Simulation summary

When C15 Au₂Bi is calculated with PET-MAD-S 1.6 (machine-learned potential), the volume per atom is 22 A^3/atom. Experimentally, Au2Bi (Fd-3m) has a volume of 20.87 Å³/atom (diffraction).
We ran DFT (PBEsol) on ZrTi₅N₆ (C2/m, #12) (+1% uniaxial strain parallel to [100]) and found that its volume per atom is 10 A^3/atom.